DFT results

According to PBEsol, Pb5SSeTe3 (R3m) has a mean electron mass of 0.35 m_e. At the HSE06 level, Pt₂Si (diplatinum silicide) (Fm3̄m, No. 225) shows a volume of 15.3 Å³/atom. In the lab, Pt2Si (I4/mmm) shows a volume of 15.49 Å³/atom (diffraction).